Computed values

crystal	symmetry	case	theory	remark	work function [eV]	observed
Co2FeAl	Fm-3m	(110) surface, 6.0 Å film	WC	-	4.65	-
RhWO2S2	Cmmm	(010) surface, 8.0 Å film	PBE	-	5.39	-
As1 Cu1 Mn1 (100) surface	P4/nmm	film thickness 3.5 Å	PBEsol	not the ground state	4.32	-
HfNbC2	P4/mmm	(110) surface, 4.6 Å film	PBE	-	3.17	-
Mn1 Si2 Ti1 (100) surface	Pmn21	film thickness 7.5 Å	PBEsol	-	4.49	-
Mo1 Se4 Ta1	Cm	sheet, layer count 2	LDA	-	5.74	-
C2 Si1 W1 (11-20) surface	P3m1	film thickness 9.3 Å	LDA	-	4.85	-
L11 NiCu (10-10) surface	-	film thickness 3.6 Å	PBEsol	-	4.89	-
Hf2 Nb3 (010) surface	Fmmm	film thickness 9.8 Å	PBE	-	4.27	-
Ag2 Sr1 (110) surface	Imma	film thickness 10.1 Å	r2SCAN	-	3.12	-
Fe (iron)	Fm-3m	(111)-oriented surface, film thickness 3.9 Å	PBEsol	doubtful	5.24	Fe (Im-3m): work function = 4.81 eV ((111) face)
Li2 Pt1 (11-20) surface	P6/mmm	film thickness 12.5 Å	r2SCAN	-	3.52	-
Ge1 La1 Sn1 (100) surface	I-4m2	film thickness 8.7 Å	r2SCAN	-	3.06	-
MnFeNi2	I-4m2	(100) surface, 5.3 Å film	PBE	-	4.44	-
Mo1 N2 Ti1 (10-10) surface	P-3m1	film thickness 9.8 Å	PBEsol	-	4.29	-
Cu2TlSe2	I4/mmm	(100) surface, 7.6 Å film	PBEsol	-	5.03	-
MnP-type nickel monosilicide (001) surface	Pnma	film thickness 5.6 Å	PBE	-	4.30	NiSi (Pnma): work function = 4.82 eV
Sb1 Zr1 (001) surface	P213	film thickness 11.2 Å	BLYP	-	3.44	-
Na4IrO4	I4/m	(001) surface, 7.0 Å film	PBEsol	-	3.31	-
β-tungsten diphosphide (010) surface	-	film thickness 5.6 Å	PBEsol	-	5.05	-
vulcanite (CuTe)	Pmmn	sheet, 3 layers	PBE+D3(BJ)	-	4.35	-
Hf1 Si2 Ti1 (010) surface	P21/m	film thickness 5.5 Å	PBEsol	-	4.01	-
InSe	Pnnm	(010) surface, 22.2 Å film	SCAN	-	4.58	InSe (R3m): work function = 4.5 eV ((001) face, XPS secondary-electron cutoff)
C1b NiMnSb (110) surface	-	film thickness 6.3 Å	PBEsol	-	4.31	-